DFT results

As measured, Fe3Sn2 (R-3m) has an ordered moment of 2.02 μB (rhombohedral, for Fe, 4.2 K) and a net moment of 1.18 μB/atom (roughly, at 5 K). With r2SCAN+rVV10, we obtain for kagome Fe3Sn2 a site magnetic moment (max.) of 2.59 Bohr magnetons, a magnetization of 1.04 T, a magnitude of the spin polarisation of the Fermi-level density of states of 26 % and a FM stabilisation energy against the most favourable competing order of 11 meV per magnetic atom.
With r2SCAN meta-GGA, we obtain for the (310) surface of V3O5 [P2/c] a surface energy γ of 1.21 J m-2.
With r2SCAN meta-GGA, we obtain for Bi6O8S [R-3] an average volume per atom of 18.7 Å³ per atom.
Calculations on SrSn3 [I4/mmm] with r2SCAN meta-GGA yield a magnetic moment per atom of 0.00 μB per atom.
Calculations on LaMg2Cu2 [C2/m] with r2SCAN meta-GGA yield an average volume per atom of 21.8 Å³ per atom.
With r2SCAN meta-GGA, we obtain for YNiIn2 [Cmcm] a formation energy from the elements of -0.54 eV/atom.
With r2SCAN meta-GGA, we obtain for Mn2CoGa [Fm-3m] an average volume per atom of 13.0 Å³ per atom.
Calculations on Y3Ni2Cu9 [Immm] with r2SCAN meta-GGA yield a shear modulus μ of 40 GPa and a Young's modulus E of 108 GPa.
Calculations on FeNi5 [C2/m] (u: 6.1, double counting: fixed, bands: pbesol, kelvin: 600) with PBEsol+DMFT at 600 K with U = 6.1 eV and a fixed double counting yield a spectral weight on magnetic ions normalised to the total at the poorer edge of the DMFT energy gap, assigned 0 if there is no gap or a broad band sets it of 0.00 %.
With r2SCAN+rVV10, we obtain for NaGdCl4 [P-1] a formation energy from the elements of -2.50 eV/atom.
With r2SCAN meta-GGA, we obtain for Hf2GaN [P63/mmc] a formation energy from the elements of -1.22 eV/atom.
With r2SCAN meta-GGA, we obtain for Zr5Pb3 [P6_3/mcm] a bulk modulus B of 104 GPa.